r²SCAN, Reuss's bound at 300 K gives HfTa3C4 (#221) a bulk modulus (Reuss bound) at room temperature calculated with r²SCAN of 305.9 GPa.
r2SCAN meta-GGA gives the (301) face of LuNi4As2 (#136) (ISPIN = 1) a surface energy σ of 1.62 J/m^2.
r²SCANh gives TlAgPbAs2S5 (P-1) a computed minimum direct energy gap of 2.47 eV, a computed band-gap energy (incl. SOC) of 2.14 eV, a ρ of 5.55 g cm⁻³ and a formation energy ΔEcp relative to the most competing phases of -8 meV per atom. In experiments on it, the density is 5.8 g/cm³ (hatchite, calculated from X-ray cell).
r2SCAN meta-GGA gives ordered BeGe0.5Si0.5N2 (#82) an atomic volume of 8.8 Å³ per atom.
r2SCAN meta-GGA predicts that Cu2HfGa (#225) has a magnetization M of 0.00 μ_B/atom.
r²SCAN, for the best-conducting or the mean polarisation gives Fe4Al3Si (#123) (remark: above a zero of ε1 at 1.64 eV that is too damped to count) a lowest plasmon excitation energy (polarization-averaged or polarized along the best-conducting direction) of 20.24 eV.
r2SCAN meta-GGA predicts that LiGeSbTe3 (#156) has a ρ of 5.72 g cm⁻³, a formation energy ΔEcp relative to the most competing phases of 49 meV per atom and a cohesive energy per atom of 2.80 eV per atom.
ensemble Monte Carlo (on r²SCAN's valleys corrected by HSE06) predicts that ordered GaAs0.875P0.125 (#216) has a percentage fall in electron velocity from its maximum on doubling the field of 27 %, a peak electron drift velocity of 1.87 10⁷ cm/s, an electric field to reach 90% of the maximum electron drift velocity of 3.1 kV/cm, an electron drift mobility in the field direction from Monte Carlo simulation of 8300 cm² V⁻¹ s⁻¹, an electric field at peak electron drift velocity of 4.3 kV/cm and an electron ⟨E⟩ at 100 kV/cm of 0.687 eV.
r2SCAN meta-GGA gives BaMg5P4 (#164) a magnetization M of 0.00 μ_B/atom.
r²SCAN, for the best-conducting or the mean polarisation predicts that GeVO2 (R-3m) (remark: above a zero of ε1 at 4.22 eV that is too damped to count) has a lowest plasmon excitation energy (polarization-averaged or polarized along the best-conducting direction) of 11.64 eV.
r²SCAN+U gives Cu3Nb2O8 (#2) a ρ of 5.59 g cm⁻³ and a formation energy ΔEcp relative to the most competing phases of 16 meV per atom.
r2SCAN meta-GGA predicts that KGd2CuSe4 (#63) has a bulk modulus of 47 GPa.
r2SCAN meta-GGA gives the (111) face of DyTaN2 (#62) a WF of 3.20 eV.
r2SCAN meta-GGA predicts that the (0001) surface of Zr2Fe3Si (P63/mmc) has a surface energy σ of 2.48 J/m^2.
DD-r²SCANH with spin-orbit coupling gives Cs2In4O7 (P-31m) a computed band gap of 4.09 eV.
crystal optics for second-harmonic generation (r²SCAN's bands, shifted to HSE06's gap) predicts that SrSiTeO6 (#149) (wavelength: 1064) has a walk-off angle along the optimal phase-matching direction at 1064 nm of 3.4 degrees, an optical anisotropy Δn (1064 nm) of 0.127 and a min. phase-matched λ2ω of 233 nm.
r2SCAN meta-GGA predicts that ZnMnFe4O8 (#216) has a bulk modulus of 179 GPa.
r²SCAN+U gives CsFeF3 (#15) a formation energy from the elements of -2.76 eV per atom.
r²SCAN0 predicts that La4Zn3O9 (#62) has an atomic volume of 13.7 Å³ per atom.
HSE06, with a core hole predicts that Sm2Sn2O7 (Fd-3m) has a largest O 1s core-level shift between sites in HSE06 of 0.09 eV.
r2SCAN meta-GGA predicts that AgV2O6 (#2) has a formation energy from the elements of -2.00 eV per atom.
r²SCAN+rVV10 gives the (100) surface of double perovskite Ba2MgWO6 (Fm-3m) a surface energy σ of 1.52 J/m^2.
r2SCAN meta-GGA predicts that FeAs4 (#20) has a lattice thermal conductivity κa at room temperature from r2SCAN BTE calculations of 12.85 W/(m·K), a κL along b at room temperature (r2SCAN, phonon BTE) of 10.05 W/(m·K), a lattice thermal conductivity κL in the c direction at room temperature from the phonon BTE with the r2SCAN functional of 10.37 W/(m·K), a Λ50 at room temperature (phonon BTE, r2SCAN) of 60.9 nm, a r2SCAN-BTE orientationally averaged lattice thermal conductivity at room temperature in the isotopically pure limit of 11.10 W/(m·K) and a r2SCAN BTE 4ph share of heat-carrying phonon scattering at room temperature of 3.3 %.
r2SCAN meta-GGA predicts that 9R-BaRuO3 (remark: the magnetic order is undecided) has a magnetization M of 0.13 μ_B/atom. Experimentally, BaRuO3 (3C cubic perovskite, Pm-3m) has a saturation moment per atom of 0.16 μB.